cubic caesium chloride (CsCl) (Pm$\bar{3}$m, No. 221), (110)-plane biaxial strain: -1.5% by DFT (LDA) → min. optical phonon freq. at Γ (imag. as negative) 109.0 cm-1, relative permittivity ε$_{r}$ (electronic contribution, averaged over directions) 3.199; vs measured: unstrained CsCl (Pm-3m): electronic permittivity 2.6 (square of refractive index)
trigonal InGaAl2Se6 (P-3m1) by DFT-PBEsol → ΔE$_{f}$ -0.53 eV/atom
monoclinic niobium oxydiiodide (NbOI$_{2}$) (C2, No. 5), -3% strain applied along the [001] axis by r2SCAN+rVV10 (remark: without LO-TO splitting) → highest optical phonon frequency at Γ 479 cm-1; vs measured: unstrained NbOI2 (C2): highest zone-centre phonon 612 cm⁻¹ (Raman)
RuRhCo2 (C2/m) by DFT-PBE → density of electronic states g(E) within roughly 0.2 eV on either side of the Fermi level 1.527 states/eV per atom, average Fermi velocity 2.982 10⁵ m/s, spin polarisation near the Fermi level -13.78 %, highest spin moment of any atom 1.379 μ_B
antiperovskite Cr$_{3}$GaN by DFT-PBEsol → density of electronic states g(E) within roughly 0.2 eV on either side of the Fermi level 1.002 states/eV per atom
GeGa2Te4 (I-4m2), on the lattice of GeSc2Te4 by DFT-PBE (remark: without LO-TO splitting) → highest optical phonon frequency at Γ 198 cm-1
wurtzite aluminum monophosphide (P6$_{3}$mc, No. 186) by DFT-PBEsol → lattice parameter along the a axis 3.862 angstrom, lattice parameter c 6.340 angstrom, density 2.351 g/cm³, mean NN distance 2.367 angstrom, smallest separation between any aluminum atom and another atom 2.367 angstrom; vs measured: AlP (cubic, F-43m): density 2.4 g/cm³ (300 K)
SnSiO4 (P2) by DFT-PBEsol → lattice parameter along the a axis 5.734 angstrom, lattice parameter b 5.275 angstrom, lattice parameter c 8.392 angstrom, density 4.178 g/cm³, mean NN distance 1.726 angstrom, conventional unit-cell parameter β 98.13 °
monoclinic Li$_{2}$NiZrO$_{4}$ (C2/m, No. 12) by DFT-PBE (remark: doubtful) → conduction-band effective mass 2.37 m_0
InGa4Al3N8 (Cm) by DFT-PBEsol → hole effective mass (harmonic mean over directions) 0.633 m_0
ScBa2NbO6 (P4/mmm) by B3LYP+D3(BJ)-ATM → theoretical direct gap E$_{g}$,dir 2.292 eV
InAsS$_{4}$, isolated sheet, in-plane strain: +2%, biaxial by revPBE → WF 6.18 eV